DFT results

In the lab, unstrained ScS (Fm-3m) shows a density of 3.66 g/cm³ (x-ray). We ran r2SCAN meta-GGA on rock-salt ScS (Fm-3m) (+1% biaxial strain in the (001) plane) and found that its mass per unit volume is 3.541 g/cm³, its average nearest-neighbor distance ⟨d_NN⟩ is 2.601 Å, its shortest S–X distance (X in the first shell) is 2.601 Å, its longest S–X distance (X = first-shell neighbor) is 2.635 Å and its strain along the (001) plane normal is -0.290 %. We ran DFT (PBEsol) on TiBiFe2O6 (R3) (at 1.5 GPa) (remark: not the ground state) and found that its lattice constant a is 5.281 Å, its unit-cell parameter c is 14.10 Å, its mass per unit volume is 6.795 g/cm³, its average nearest-neighbor distance ⟨d_NN⟩ is 1.974 Å, its shortest Fe–X distance (X in the first shell) is 1.942 Å and its longest Fe–X distance (X = first-shell neighbor) is 2.171 Å. When Ni2PtRu5 (No. 6) (at a pressure of 6 GPa) is calculated with DFT (PBEsol), the atomic volume is 12.6 Å^3/atom. We ran DFT (PBEsol) on ordered Zr0.6Ti0.4O2 (No. 12) and found that its E_form is -3.27 eV atom⁻¹. We ran r2SCAN+rVV10 on 1T-CrTe2 and found that its total density of states (TDOS) at E_F is 0.452 states/eV per atom, its Fermi velocity averaged over the Fermi surface is 6.036 10⁵ m/s, its spin polarization near the Fermi level is 26.67 % and its maximum local spin moment is 3.107 μB. When GeO8Si2Sn (No. 35) (-0.8% biaxial strain parallel to (100)) is calculated with PBEsol+D3, the m_e* is 0.32 m_e. We ran r2SCAN meta-GGA on Ag2Cl3 (No. 167) and found that its E_form is -0.58 eV atom⁻¹. When As2In4NP (No. 82) is calculated with PBE+D4, the atomic volume is 24.2 Å^3/atom. We ran Stillinger-Weber (force field) on ordered Hg0.5Cd0.5Se (No. 156) (at a pressure of 2 GPa) and found that its lowest zone-center optical phonon frequency (negative if imaginary) is 59.33 cm⁻¹. We ran DFT (PBE) on BeCd2Se4Zn (No. 6) (+1.5% biaxial strain parallel to (100)) and found that its m_e* is 0.11 m_e. When MgZn3O4 (R3m) is calculated with DFT (PBEsol), the lattice constant a is 3.229 Å, the unit-cell parameter c is 31.49 Å, the mass per unit volume is 4.982 g/cm³, the average nearest-neighbor distance ⟨d_NN⟩ is 1.971 Å, the shortest Zn–X distance (X in the first shell) is 1.972 Å and the longest Zn–X distance (X = first-shell neighbor) is 1.981 Å. We ran HSE06@PBE on Ga4TeSe3 (P-3m1) and found that its calculated E_g^dir is 1.343 eV. Measurements on unstrained CuMnSb (F-43m) find an ordered moment of 3.8 μB (single crystal, for Mn, single-crystal neutron diffraction at low temperature). When CuMnSb (No. 119) (ε_[110] = -2%, uniaxial) is calculated with DFT (PBE), the density of electronic states g(E) within roughly 0.4 eV on either side of the Fermi level is 0.379 states/eV per atom, the maximum local spin moment is 3.937 μB, the strain energy is 1.158 meV/atom and the uniaxial normal stress (compression negative) is -1.082 GPa. When Al4Ga4N7P (No. 8) (+1.2% biaxial strain parallel to (010)) is calculated with DFT (PBEsol), the lattice constant a is 22.02 Å, the length of lattice vector b is 3.204 Å, the unit-cell parameter c is 5.670 Å, the mass per unit volume is 4.429 g/cm³, the average nearest-neighbor distance ⟨d_NN⟩ is 1.939 Å and the shortest Ga–X distance (X in the first shell) is 1.958 Å. When Ba2SrTi3O9 (Cmmm) (+0.5% biaxial strain in the (001) plane) is calculated with DFT (PBEsol), the lattice constant a is 5.610 Å, the length of lattice vector b is 16.81 Å, the unit-cell parameter c is 3.930 Å, the mass per unit volume is 5.825 g/cm³, the average nearest-neighbor distance ⟨d_NN⟩ is 2.133 Å and the shortest Sr–X distance (X in the first shell) is 2.748 Å. We ran SevenNet-0 (machine-learned potential) on ordered Ba0.5Sr0.5Al4 (No. 65) (ε_[100] = -0.8%, uniaxial) and found that its atomic volume is 23.1 Å^3/atom. When RbAgI2 (P-3m1) (on the lattice of RbAgBr2) is calculated with r2SCAN meta-GGA, the hole effective mass (harmonic mean over directions) is 0.666 m_e. When Cu15Al4 (P4/mmm) (-3% biaxial strain in the (001) plane) is calculated with DFT-LDA, the density of electronic states g(E) within roughly 0.4 eV on either side of the Fermi level is 0.292 states/eV per atom. Measurements on unstrained O2Ti (anatase, I41/amd) find a hole mass of 0.8 m_e. When O2Ti (No. 154) (+1.5% biaxial strain parallel to (0001)) is calculated with DFT-LDA, the hole effective mass (harmonic mean over directions) is 2.019 m_e. When HfSe8Sn3 (No. 121) (biaxially strained by +1.5% in the (001) plane, cell otherwise fixed) is calculated with DFT (PBEsol), the density of electronic states g(E) within roughly 0.4 eV on either side of the Fermi level is 0.322 states/eV per atom, the strain energy is 5.531 meV/atom and the average in-plane normal stress (+ tensile, − compressive) is 2.280 GPa. When ordered Ge0.5Si0.5S2 (No. 82) (ε_[110] = +3.6%, uniaxial) is calculated with WC (remark: doubtful), the hole effective mass (harmonic mean over directions) is 1.155 m_e. When Co2RhRu (No. 156) is calculated with DFT-LDA, the net magnetization is 0.67 μB/atom. When C3GeSi4 (No. 156) is calculated with MACE-MPA-0 (machine-learned potential) (remark: doubtful: it includes the strain energy of another functional's geometry), the E_form is 0.02 eV atom⁻¹. We ran DFT (PBE) on As2Ga4PSb (No. 8) (remark: doubtful: it includes the strain energy of another functional's geometry) and found that its E_form is -0.27 eV atom⁻¹.